DFT results

Crystal  Symmetry  Case  Method  Remark  Result  experiment
orthorhombic Co2 Ir1(100) slab  Immm  d_slab = 5.1 Å  PBE  doubtful  theoretical energy band gap 0.00 eV  -
monoclinic HfO2  P21/c  -  SevenNet-l3i5+D3(BJ) (machine-learned potential)  -  V/N 11.5 Å³ per atom  volume 11.53 Å³/atom (diffraction)
tetragonal YOCl  -  -  HSE06@PBE  -  theoretical maximum bandgap in the neighbourhood of the Fermi energy 6.652 eV; theoretical occupied-unoccupied gap 6.652 eV  -
HfTi2VO8  Pm  W substituting for Ti (site 2 of 2), 1 in 4  HSE06  doubtful  net μ_spin per cell 3.997 μB  -
η2-AlCu  C2/m  Fe incorporated on the Al sublattice (Fe_Al) (next to 5 Al and 6 Cu), 1/15 substitution  PBE  -  near-Fermi-level density of states (DOS, window half-width ≈ 0.4 eV) 0.299 states/eV per atom; degree of spin polarisation around EF -23.67 %; net μ_spin per cell 2.534 μB; largest local magnetic moment (spin contribution) 2.465 μB  -
orthorhombic Ag1 Cu2 Sn1(001) slab  Cmcm  d_slab = 4.4 Å  PBEsol  -  near-Fermi-level density of states (DOS, window half-width ≈ 0.2 eV) 0.515 states/eV per atom  -
ilmenite KSbO3(10-11) slab  -  d_slab = 9.1 Å  r²SCAN+D3(BJ)  -  E_vac − E_CBM 1.73 eV  -
cubic Lu1 Ni1 P1  F-43m  -  PBEsol  -  formation energy per atom -0.99 eV per atom  -